crystal  symmetry  case  experimental value  theory  remark  result
B2 GaNi  Pm3̄m  -  -  revTPSS  -  density of states within about 0.2 eV of the Fermi energy 0.417 states/eV per atom; mean Fermi speed 7.453 10⁵ m/s
B2 CoAl  Pm-3m  -  -  LAK  -  cell volume per atom 12 Å^3/atom
Rh₆ScAsP₃  P6̄  -  -  MACE-MPA-0 (machine-learned potential)  without LO-TO splitting  highest optical phonon frequency at Γ 396 cm-1
SnTiO₄  Pnc2  -  -  PBE  -  lowest q = 0 optical phonon frequency ν_opt (minus sign if imaginary) 143.1 cm-1; mean clamped-ion dielectric constant 5.592; static refractive index n(0) averaged over directions 2.365
ordered InP₀.₄As₀.₆  Imm2  -  -  PBEsol  -  ΔHf -0.2 eV/atom
monoclinic zirconia  -  -  band gap = 5.5 eV  PBE0@PBE  -  calculated band-gap energy 6.3 eV
Ga₃InN₂As₂  Pm  -  -  PBE  -  a-axis lattice constant 6.169 Å; length of lattice vector b 3.708 Å; cell parameter along the c axis 6.461 Å; density ρ 5.639 g cm⁻³; mean distance to the closest neighbouring atom 2.125 Å; lattice angle β of the conventional cell 90.03 °
ordered Ga₀.₂₅Al₀.₇₅N  Cm  (001) biaxial strain, ε = -0.5%  -  PBEsol  -  cell volume per atom 11 Å^3/atom
MgO  Pm-3n  -1% biaxial strain in the (001) plane  unstrained MgO (rocksalt, Fm-3m): highest zone-centre phonon = 401 cm⁻¹ (powder, IR absorption)  PBE  without LO-TO splitting  highest optical phonon frequency at Γ 689 cm-1
chalcopyrite zinc silicon arsenide  I4̄2d  (001) biaxial strain, ε = -3%  -  PBEsol  -  cell volume per atom 21 Å^3/atom
TiO2  P3221  -  TiO2 (anatase, I41/amd): electron mass = 1 m_e (approximate)  PBEsol+U  -  CBM effective mass 1.28 m₀
ordered Zr₀.₂₅Ti₀.₇₅O₂  P1  -  -  PBE  -  maximum first-shell bond length around oxygen 2.188 Å
thallium bismuth sulfide  R3̄m  (0001) biaxial strain, ε = +0.75%  unstrained TlBiS2 (R-3m): band gap = 0.4 eV  HSE06@PBE  -  calculated minimum direct band gap 0.872 eV
HfAl₂PbO₆  R32  -  -  PBE  -  calculated minimum direct band gap 3.111 eV
MgCuO2  Cm  -  -  r2SCAN  -  density of states within about 0.2 eV of the Fermi energy 0.436 states/eV per atom; spin polarization P close to the Fermi level -99.56 %; max. atomic spin moment ms 0.643 μ_B
Ag2Se  Pn-3m  -  Ag2Se (β): band gap = 0.07 eV  HSE06@PBE  -  calculated band-gap energy 2.6 eV
ordered Sn₀.₇₅Ge₀.₂₅O₂  C2/m  (001) biaxial strain, ε = -1.5%  -  HSE06@PBE  -  calculated minimum direct band gap 2.911 eV
NbTiSr₂O₆  P4/mmm  -  -  MACE-MPA-0 (machine-learned potential)  -  elastic constant C44 76.33 GPa; isotropic Poisson ratio (VRH) 0.278; vL (polycrystal) 7.461 km/s; speed of sound (shear waves, polycrystal) 4.138 km/s; elastic Debye temperature θD 583.8 K
Cd₃Mg₂SeTe₄  Cm  uniaxial strain ε = +3% along [010]  -  PBEsol  -  calculated band-gap energy 1.0 eV
Sb₂SiO₅  Cmc2₁  -  -  LDA  -  cell volume per atom 13 Å^3/atom
VMoS₄  P6̄m2  +1% biaxial strain parallel to (0001), zero out-of-plane strain  -  PBE+D3(BJ)  -  density of states within about 0.2 eV of the Fermi energy 0.293 states/eV per atom; spin polarization P close to the Fermi level -44.68 %; max. atomic spin moment ms 0.708 μ_B
Pb2SSe  -  sheet, +0.5% biaxial strain in its plane  -  revPBE  -  strain energy Es 0.457 meV per atom; mean in-plane 2D stress (positive = tensile) 0.326 N/m
Sr2RuSnO6  P4/mmm  -  -  HSE06  -  max. atomic spin moment ms 1.163 μ_B
MoSSe  P6̄m2  P6̄m2-ordered, unlike-pair fraction 35%  -  PBE+D3(BJ)  -  ΔHf -0.8 eV/atom